Task: estimate the HSE06 result for raspite (PbWO4) (P21/c).
Answer: calculated band gap 3.88 eV
As measured, it has an optical gap of 3.75 eV (6 K, exciton band from reflectance with Kramers-Kronig analysis).

Task: estimate the HSE06 result for Gd₃YO₆ (#148).
Answer: calculated band gap 5.52 eV